## BaIrNiCu (space group R3m)
HSE06 hybrid DFT results
volume per atom: 20.9 Å³ per atom

## rhombohedral Al5Bi2As2Sb (space group R3m)
HSE06 hybrid DFT results
volume per atom: 27.6 Å³ per atom

## Pt2Mo-type MoNi2 (space group Immm)
HISS results
volume per atom: 11.7 Å³ per atom

## monoclinic PbSnS3 (space group C2/m)
HSEsol results
volume per atom: 24.5 Å³ per atom

## hexagonal dihafnium sulfide (Hf2S) (space group P63/mmc)
SevenNet-l3i5 (machine-learned potential) results
volume per atom: 19.5 Å³ per atom

## tetragonal CuAu5As2 (space group I4/mmm)
r2SCAN meta-GGA results
volume per atom: 28.2 Å³ per atom

## zinc-blende beryllium sulphide (space group F-43m), +1.5% biaxial strain parallel to (110)
DFT (PBEsol) results
volume per atom: 14.5 Å³ per atom

## tetragonal AgGaI4 (space group I-4)
SOGGA results
volume per atom: 37.6 Å³ per atom

## orthorhombic CdSiAsP (space group I212121)
optB86b-vdW results
volume per atom: 22.8 Å³ per atom

## rhombohedral LiOsF6 (space group R-3)
r2SCAN meta-GGA results
volume per atom: 12.5 Å³ per atom

## YPt2NiB (space group P4/mmm)
HISS results
volume per atom: 14.8 Å³ per atom

## Cs2Ta2TeSSe4 (space group P1)
PET-MAD-S 1.6 (machine-learned potential) results
volume per atom: 31.6 Å³ per atom

## orthorhombic BeHgZnTe3 (space group Imm2)
r2SCAN meta-GGA results
volume per atom: 28.6 Å³ per atom

## tetragonal Ti6Ni4InGa (space group I4/mmm)
DFT (PBEsol) results
volume per atom: 14.4 Å³ per atom

## trigonal scandium trifluoride (ScF3) (space group P-3m1)
rev-vdW-DF2 results
volume per atom: 12.1 Å³ per atom
measured: ScF3 (Pm-3m): volume = 16.15 Å³/atom (300 K, diffraction)

## trigonal K2CuIrH6 (space group P-3m1)
r²SCAN-L results
volume per atom: 13.7 Å³ per atom